{"compound": "Sn4HgS5", "space_group": "R-3m", "method": "HSE06 hybrid DFT", "volume per atom [A^3/atom]": 23.8}
{"compound": "ZrSnF6", "space_group": "R-3", "method": "DFT (PBEsol)", "volume per atom [A^3/atom]": 21.3, "measured": "ZrSnF6 (P2/c): volume 13.83 Å³/atom (295 K, diffraction)"}
{"compound": "LaC8", "space_group": "P6/mmm", "method": "DFT (PBEsol)", "volume per atom [A^3/atom]": 11.1}
{"compound": "NaKCsH2F", "space_group": "I4mm", "method": "DFT (PBEsol)", "volume per atom [A^3/atom]": 22.2}
{"compound": "Nb2Ru3Al", "space_group": "Cmmm", "method": "OFR2", "volume per atom [A^3/atom]": 14.8}
{"compound": "YK2O6Cl", "space_group": "Fm-3m", "method": "r2SCAN meta-GGA", "volume per atom [A^3/atom]": 12.0}
{"compound": "MgHfN2", "space_group": "I41/amd", "method": "DFT (PBEsol)", "volume per atom [A^3/atom]": 11.0}
{"compound": "BiLa3O3", "space_group": "C2/m", "method": "HSE06 hybrid DFT", "volume per atom [A^3/atom]": 22.4}
{"compound": "Lu4N2O3", "space_group": "C2/m", "method": "r2SCAN meta-GGA", "volume per atom [A^3/atom]": 14.5}
{"compound": "GaAuSe2", "space_group": "I-42d", "method": "HSE06 hybrid DFT", "volume per atom [A^3/atom]": 24.5}
{"compound": "GaK2O2F", "space_group": "P-3m1", "method": "DFT (PBEsol)", "volume per atom [A^3/atom]": 13.4}
{"compound": "ZrSn2S4Se2", "space_group": "P3m1", "method": "vdW-DF-cx", "volume per atom [A^3/atom]": 23.3}
{"compound": "Al4P3As", "space_group": "R3m", "method": "r2SCAN meta-GGA", "volume per atom [A^3/atom]": 21.1}
{"compound": "BaHfSb2", "space_group": "R-3m", "method": "PET-OMat-S (machine-learned potential)", "volume per atom [A^3/atom]": 32.6}
{"compound": "Pd3NbMg2", "space_group": "P4/mmm", "system": "(100) in-plane biaxial strain of +1%", "method": "DFT (PBEsol)", "volume per atom [A^3/atom]": 15.7}
{"compound": "PdSrGe3", "space_group": "I4mm", "method": "HSE06 hybrid DFT", "volume per atom [A^3/atom]": 20.6}